Within MS2, AlB2-type YB2 (P6/mmm) is found to have a D(E) averaged from about 0.4 eV below to about 0.4 eV above EF of 0.303 states/eV per atom.
cubic Li8Se3O (Pm-3m) was studied in r²SCAN (remark: doubtful), where its reciprocal of the direction-averaged inverse hole effective mass equals 0.880 m_0.
trigonal Zr2VCN2 (P3m1) was studied in GGA-PBEsol, where its V/N equals 11 Å3/atom.
Within GW (G0W0@PBE), rhombohedral NaNCO (R3m) (at 4 GPa) is found to have a calculated bandgap of 7.8 eV.
Within GGA-PBEsol, cubic LaH2 is found to have a V/N of 15 Å3/atom. Experiment gives it a volume of 15.09 Å³/atom (diffraction).
zinc blende AlAs (+3% uniaxial strain along [110]) was studied in GGA-PBEsol, where its V/N equals 23 Å3/atom. In the lab, unstrained AlAs (F-43m) shows a volume of 22.67 Å³/atom (diffraction).
Within GGA-PBEsol, cubic KBi2 (Fd-3m) (remark: without LO-TO splitting) is found to have an ω_max(Γ) of 103 cm⁻¹.
zinc blende ZnS (+1.6% biaxial strain in the (001) plane, other dimensions held) was studied in Stillinger-Weber (force field), where its energy difference ΔE with respect to the unstrained lattice equals 4.834 meV/atom and its mean in-plane stress (negative in compression) equals 2.349 GPa.
Within GGA-PBEsol, tetragonal TaNbB2 (P4/mmm) (on the lattice of TaNbC2) is found to have a calculated bandgap of 0.0 eV.
A15 Nb3Ga (Pm-3n) was studied in r²SCAN, where its V/N equals 17 Å3/atom. Experiment gives it a volume of 17.21 Å³/atom (diffraction).
Within r²SCAN, rhombohedral TiTaC (R3m) is found to have an a-axis length of 3.101 Å, a c of 14.61 Å, a volumetric mass density of 9.861 g/cm³ and an average nearest-neighbor distance of 2.128 Å.
hexagonal W2CSi (P-6m2) was studied in r²SCAN, where its elastic-constant Debye temperature TD equals 523.7 K.
cubic CaP6 (Pm-3m) was studied in GGA-PBEsol, where its D(E) averaged from about 0.2 eV below to about 0.2 eV above EF equals 0.457 states/eV per atom.
Within r²SCAN, face-centered cubic Zr is found to have a D(E) averaged from about 0.2 eV below to about 0.2 eV above EF of 1.408 states/eV per atom and a ⟨vF⟩ of 5.010 10⁵ m/s.
Within GGA-PBEsol, C15 LaRh2 (Fd-3m) is found to have an isotropic shear modulus μ (Hill approximation) of 51.03 GPa, an E_Hill of 137.9 GPa, a c11 of 198.4 GPa, a c12 of 132.3 GPa, a c44 of 68.30 GPa and a ħω_p (directional average) of 3.612 eV.
Within PET-OMAD-S (machine-learned potential), rhombohedral RbBiS2 (R-3m) is found to have a V/N of 28 Å3/atom.